Calculated properties

GdNi<sub>2</sub>P<sub>2</sub> (space group I4/mmm), ε_[100] = -1.6%, uniaxial / MACE-MPA-0 (machine-learned potential) / volume 14.3 Å³ per atom
Au<sub>3</sub>Li<sub>7</sub> (space group C2/m) / DFT (PBEsol) / volume 14.9 Å³ per atom
La<sub>4</sub>Ge<sub>2</sub>SSe (space group Cmmm) / DFT (PBEsol) / volume 27.6 Å³ per atom
Rb2WClI2Br3 (space group Fmm2), +1% uniaxial strain along [100] / DFT (PBEsol) / volume 33.2 Å³ per atom
CoPtNi<sub>2</sub> (space group I-4m2) / DFT (PBEsol) / volume 11.7 Å³ per atom
beta-MoNi<sub>4</sub>, under biaxial strain of +1% in the (110) plane / PET-OMAD-S (machine-learned potential) / volume 11.4 Å³ per atom [expt.: unstrained MoNi4 (I4/m): volume = 11.66 Å³/atom (diffraction)]
BeCu<sub>2</sub>SiS<sub>4</sub> (space group I-42m) / r2SCAN+D3(BJ) / volume 16.3 Å³ per atom
CsCl-type CaO, external pressure of 2 GPa / DFT (PBEsol) / volume 11.9 Å³ per atom [expt.: CaO (Fm-3m) at ambient pressure: volume = 13.95 Å³/atom (298 K, diffraction)]